Computed values

Crystal & Space group & System & Method & Remark & Result & experiment \\
\hline
PtMn₃C & No. 115 & - & DFT-r2SCAN & - & density ρ 9.845 g cm⁻³; mean NN distance 2.138 angstrom; unit-cell edge length a 3.991 angstrom; c lattice constant 3.938 angstrom; mean distance d_avg of the 6 nearest atoms from the C site 1.987 angstrom & - \\
zinc silicon nitride (ZnSiN₂) & No. 166 & +5.4% shear, axes [0001] and [112̄0] & DFT-PBE & - & direction-averaged hole mass m_h (harmonic mean) 0.663 m₀ & - \\
zirconium silicate (ZrSiO₄) & No. 3 & - & DFT-r2SCAN & - & atomic volume 18.8 Å³ per atom & ZrSiO4 (I41/amd): volume = 10.88 Å³/atom (diffraction) \\
CuAu-ordered In₀.₅Ga₀.₅Sb & No. 115 & - & DFT-PBE & doubtful: the run may have ended in a false, metastable or unconverged electronic or spin state & G_VRH 21.44 GPa; Hill Young's modulus E_H 54.63 GPa; elastic stiffness constant C11 69.47 GPa; elastic stiffness constant C12 21.26 GPa; ν_H 0.274; calculated Vickers hardness (empirical relation) 3.238 GPa & - \\
lead fluoride (PbF₂) & No. 225 & - & DFT-PBEsol & - & atomic volume 16.7 Å³ per atom & volume = 17.38 Å³/atom (diffraction) \\
zinc metasilicate (ZnSiO₃) & No. 8 & under biaxial strain of +1% in the (001) plane & rigid-ion Morse (force field) & - & strain energy per atom 2.099 meV atom⁻¹; mean in-plane stress σ_∥ (positive = tensile) 3.317 GPa & - \\
TiHfSi₈C₁₀ & No. 8 & - & DFT-PBE & - & ΔH_f -0.17 eV per atom & - \\
BaAl2SnO6 & R32 & at 6 GPa & MACE-MPA-0 (machine-learned potential) & - & atomic volume 11.2 Å³ per atom & - \\